Computed values

Cu$_4$PtNb [F-43m, #216]
functional: DFT (PBEsol)
remark: without LO-TO splitting
highest-frequency Γ mode without LO–TO splitting: 387 cm-1

Zr$_3$SSe$_5$ [P3m1, #156]
functional: r2SCAN+D3(BJ)
remark: without LO-TO splitting
highest-frequency Γ mode without LO–TO splitting: 316 cm-1

GaInAs$_2$ [Cm, #8]
functional: r2SCAN meta-GGA
remark: without LO-TO splitting
highest-frequency Γ mode without LO–TO splitting: 249 cm-1

Ag2InSnSb2 [R3m]
functional: DFT (PBEsol)
remark: without LO-TO splitting
highest-frequency Γ mode without LO–TO splitting: 135 cm-1

Pd3Cu [I4/mmm]
functional: r2SCAN meta-GGA
remark: without LO-TO splitting
highest-frequency Γ mode without LO–TO splitting: 225 cm-1

MoTa$_3$N$_4$ [P-6m2, #187]
functional: HSE06 hybrid DFT
remark: without LO-TO splitting
highest-frequency Γ mode without LO–TO splitting: 640 cm-1

CuO$_2$F$_6$ [P-1, #2], under 1 GPa
functional: rVV10
remark: without LO-TO splitting
highest-frequency Γ mode without LO–TO splitting: 1680 cm-1

Ga$_3$Y$_4$Ag [P4/mmm, #123]
functional: DFT (PBEsol)
remark: without LO-TO splitting
highest-frequency Γ mode without LO–TO splitting: 203 cm-1

KRb3Sr4Bi4 [I4mm]
functional: HSE06 hybrid DFT
remark: without LO-TO splitting
highest-frequency Γ mode without LO–TO splitting: 144 cm-1

Lu3AlC [Pm-3m], on the lattice of Y3AlC
functional: HSE06 hybrid DFT
remark: without LO-TO splitting
highest-frequency Γ mode without LO–TO splitting: 367 cm-1

OsCeNaH$_6$ [F-43m, #216], under 8 GPa
functional: DFT (PBEsol)
remark: without LO-TO splitting
highest-frequency Γ mode without LO–TO splitting: 1896 cm-1

GaLiNiCa [R3m, #160], lattice parameters set to SrNiLiGa values
functional: DFT (PBEsol)
remark: without LO-TO splitting
highest-frequency Γ mode without LO–TO splitting: 369 cm-1

Rh2O3(II)-type indium oxide, +4.5% equibiaxial strain in (001)
functional: r2SCAN+D3(BJ)-ATM
remark: without LO-TO splitting
highest-frequency Γ mode without LO–TO splitting: 623 cm-1
observed: unstrained In2O3 (cubic bixbyite, Ia-3): highest zone-centre phonon = 628 cm⁻¹ (powder, 300 K, Raman scattering)

zinc oxide (ZnO), -2% equibiaxial strain in (10-10)
functional: r2SCAN meta-GGA
remark: without LO-TO splitting
highest-frequency Γ mode without LO–TO splitting: 550 cm-1
observed: unstrained ZnO (P63mc): highest zone-centre phonon = 551.7 cm⁻¹ (single crystal, 10 K, inelastic neutron scattering)

Ru$_4$FeMnTi$_2$ [I4/mmm, #139]
functional: DFT (PBEsol)
remark: without LO-TO splitting
highest-frequency Γ mode without LO–TO splitting: 306 cm-1

Al$_4$NiCuRh$_6$ [I4/mmm, #139]
functional: DFT (PBEsol)
remark: without LO-TO splitting
highest-frequency Γ mode without LO–TO splitting: 372 cm-1

calcium hafnate (CaHfO$_3$) [R3c, #161]
functional: SevenNet-0+D3(BJ) (machine-learned potential)
remark: without LO-TO splitting
highest-frequency Γ mode without LO–TO splitting: 778 cm-1

ScCa$_2$O$_3$Cl [P4/nmm, #129], lattice parameters set to Sr$_2$ScO$_3$Cl values
functional: r2SCAN+D3(BJ)-ATM
remark: without LO-TO splitting
highest-frequency Γ mode without LO–TO splitting: 697 cm-1

In$_5$As$_3$SO$_2$ [Pmm2, #25], -1.6% [100] uniaxial strain
functional: PET-OMat-S (machine-learned potential)
remark: without LO-TO splitting
highest-frequency Γ mode without LO–TO splitting: 470 cm-1

Ga$_2$BAs$_3$ [Imm2, #44], lattice parameters set to Ga$_2$BP$_3$ values
functional: DFT (PBEsol)
remark: without LO-TO splitting
highest-frequency Γ mode without LO–TO splitting: 704 cm-1

rutile vanadium dioxide [P4$_2$/mnm, #136], +1.5% equibiaxial strain in (110)
functional: HSE06 hybrid DFT
remark: doubtful: the result may have an error that comes from the set-up or the analysis; without LO-TO splitting
highest-frequency Γ mode without LO–TO splitting: 774 cm-1
observed: unstrained VO2 (low-temperature phase, P21/c): highest zone-centre phonon = 710 cm⁻¹ (infrared-active, E perpendicular to a_m, infrared spectroscopy)

Ga$_3$InP$_4$ [R3m, #160]
functional: DFT (PBEsol)
remark: without LO-TO splitting
highest-frequency Γ mode without LO–TO splitting: 378 cm-1

Ga$_3$AlO$_4$ [C2, #5]
functional: DFT (PBEsol)
remark: without LO-TO splitting
highest-frequency Γ mode without LO–TO splitting: 669 cm-1

La3PdAl3Si2 [P-62m]
functional: PET-OMat-S (machine-learned potential)
remark: without LO-TO splitting
highest-frequency Γ mode without LO–TO splitting: 272 cm-1